| compound | space group | case | method | remark | result | experiment |
|---|---|---|---|---|---|---|
| β-Sb2O3 | - | (001)-oriented surface, 5.4 Å film | GGA-PBEsol | - | theoretical band gap Eg 0.6 eV | bulk Sb2O3 (Pccn): band gap 3.32 eV (powder, UV-Vis diffuse reflectance) |
| rhombohedral ScNbC2 | R-3m, No. 166 | (10-10)-oriented surface, 3.7 Å film | GGA-PBE | doubtful: it includes the strain energy of another functional's geometry | surface energy 2.6 J m⁻² | - |
| C11b WSi2 | - | (001)-oriented surface, 7.8 Å film | GGA-PBEsol | - | workfunction 4.6 eV | WSi2 (I4/mmm): work function 4.7 eV (approximate mid-value of reported values) |
| MnCo2Ge | Fm-3m | (110) surface, 8.0 Å film | GGA-PBEsol | - | average nearest-neighbour interatomic distance 2.391 angstrom; slab thickness between the outermost nuclei 6.171 angstrom; minimum distance between any two atoms 2.322 angstrom | - |